DFT results

## Ca2BiTaO6 in I4/m
SevenNet-0 (machine-learned potential) results
E_form: -2.49 eV/atom

## InAlP2 in P-4m2, biaxial ε∥ = -0.8%, (001) plane
PET-MAD-S 1.6 (machine-learned potential) results
cell volume per atom: 22.8 Å3/atom

## SiGe5N8 in Pm, +2% biaxial strain in the (001) plane
PET-OMAD-S (machine-learned potential) results
strain-induced change in total energy: 10.31 meV/atom
average in-plane stress (tensile positive): 6.704 GPa

## K3NaFeCl6 in R-3m
r2SCAN results
a-axis lattice constant: 12.77 Å
lattice constant c: 6.718 Å
ρ_calc: 2.146 g/cm3
average nearest-neighbor distance ⟨dNN⟩: 2.681 Å
observed: K3NaFeCl6 (rinneite, R-3c): density 2.347 g/cm³

## Pd2GeSi in P21/m, +2.25% uniaxial strain along [010]
PBE results
theoretical band-gap energy: 0.00 eV

## Cr2AlVSe6 in R3
PBEsol results
total magnetic moment per atom: 0.80 μB per atom

## Ba2SrNi6P6 in Immm
PBE results
a-axis lattice constant: 3.919 Å
unit-cell parameter b: 11.67 Å
lattice constant c: 11.77 Å

## PtPdNi2 in I-4m2
PBEsol results
average DOS within approximately ±0.2 eV of the Fermi level: 1.507 states/eV per atom
Fermi velocity averaged over the Fermi surface: 2.505 10⁵ m/s
near-EF spin polarization: -63.14 %
max. atomic spin moment ms: 0.743 μ_B
unscreened plasma energy averaged over polarisation directions: 5.498 eV
basal-plane Drude plasma energy ħω_p: 5.784 eV

## SnGe3Se4 in Pm, biaxial ε∥ = +0.75%, (001) plane
rev-vdW-DF2 results
largest Sn–ligand distance in the first coordination shell: 2.801 Å
out-of-plane strain normal to (001): -0.316 %

## tetragonal lead titanate
MACE-MPA-0 (machine-learned potential) results
G_VRH: 41.49 GPa
VRH Young's modulus: 104.8 GPa
C11: 164.3 GPa
C12: 81.11 GPa
C13: 44.08 GPa
C33: 73.02 GPa
observed: Young's modulus 81 GPa (298 K), C11 235 GPa (single crystal, Brillouin scattering), C12 101 GPa (Brillouin scattering), C13 77 GPa (single crystal, Brillouin scattering), C33 105 GPa (single crystal, Brillouin scattering)

## Al2TeSe in P-6m2, shear strain of +1.5% between the [11-20] and [0001] directions
PET-MAD-S 1.6+D3(BJ) (machine-learned potential) results
strain-induced change in total energy: 0.149 meV/atom
tangential stress: 0.118 GPa

## In2NAs in P-4m2
PBEsol results
remark: doubtful
average DOS within approximately ±0.2 eV of the Fermi level: 0.154 states/eV per atom

## PtCrO2 in C2/m, uniaxial [001] strain of +3.6%
LDA results
average DOS within approximately ±0.4 eV of the Fermi level: 0.275 states/eV per atom
max. atomic spin moment ms: 2.333 μ_B

## Si3C2Sn in P3m1
PBEsol results
theoretical band-gap energy: 0.00 eV

## BaLiAgGeSe4 in I-4, uniaxial [001] strain of +2%
r2SCAN results
remark: doubtful
average ε∞: 5.906
orientationally averaged refractive index in the long-wavelength limit: 2.430

## TlLaAsCl in R3m
PET-OMAD-S (machine-learned potential) results
C44: 6.63 GPa

## CuAu-ordered GaAlAs2 in P-4m2
AM05 results
E_form: -0.36 eV/atom

## AlNbO4 in I-4m2
PBE+U results
remark: doubtful
electron effective mass m*: 0.54 m₀

## hafnium titanate (HfTiO4) in C2/m, +1.6% (001) biaxial strain, out-of-plane dimension fixed
PBEsol results
remark: doubtful
harmonic average of the effective mass of holes over crystal directions: 1.862 m₀
strain-induced change in total energy: 7.797 meV/atom

## trigonal tellurium in P3121, biaxial ε∥ = +2%, (0001) plane
MACE-MPA-0+D3(BJ) (machine-learned potential) results
remark: doubtful: it relaxed to a cell whose proportions differ from the given one's by over 8%
cell volume per atom: 31.0 Å3/atom
observed: unstrained Te (P3121): volume 34.00 Å³/atom (diffraction)

## Mn2Fe3Co3 in Pmm2
PBEsol results
remark: doubtful
a-axis lattice constant: 2.432 Å
unit-cell parameter b: 7.779 Å
lattice constant c: 4.229 Å
ρ_calc: 9.425 g/cm3
average nearest-neighbor distance ⟨dNN⟩: 2.388 Å
distance from iron to the closest atom in its first coordination shell: 2.378 Å

## LaP5 in P21/m, +0.75% biaxial strain in the (001) plane
PBE+D3(BJ) results
remark: doubtful: this method may have relaxed the cell to another structure than the given one
theoretical band-gap energy: 0.00 eV

## rock-salt barium sulfide, P = 1 GPa
LDA results
theoretical band-gap energy: 1.86 eV
observed: BaS (Fm-3m) at ambient pressure: band gap 4.0 eV

## Co4NiSi10 in I4/m, -2.25% biaxial strain in the (001) plane
GFN1-xTB (tight binding) results
cell volume per atom: 13.7 Å3/atom

## Ba3MgNb2O9 in P-3m1, at 7.5 GPa
r2SCAN results
electron effective mass m*: 0.75 m₀

## KBiHf2O6 in Pmm2, uniaxial [010] strain of +1.5%
PBE results
strain-induced change in total energy: 1.798 meV/atom
stress along the uniaxial loading direction (positive for tension): 2.792 GPa

## V2AlO4 in I41/amd, biaxial ε∥ = -1.5%, (001) plane
PBE results
out-of-plane strain normal to (001): 1.363 %

## TiOCl, sheet, +2.4% biaxial strain in its plane
WC results
average DOS within approximately ±0.2 eV of the Fermi level: 0.523 states/eV per atom

## lithium tantalate (LiTaO3) in Cmcm
PBEsol results
remark: without LO-TO splitting
top zone-centre optical mode: 878 cm^-1

## CoPt in Pm-3m
r2SCAN results
cell volume per atom: 13.8 Å3/atom
observed: CoPt (P4/mmm): volume 13.34 Å³/atom (diffraction)

## gallium phosphide (GaP)
TPSS results
incompressibility: 79 GPa
observed: bulk modulus 87.4 GPa (zincblende, EXAFS)

## Ruddlesden–Popper Li2SrNb2O7 in Cmcm, -1.5% [010] uniaxial strain, lateral dimensions fixed
PBEsol results
strain-induced change in total energy: 2.762 meV/atom
stress along the uniaxial loading direction (positive for tension): -4.591 GPa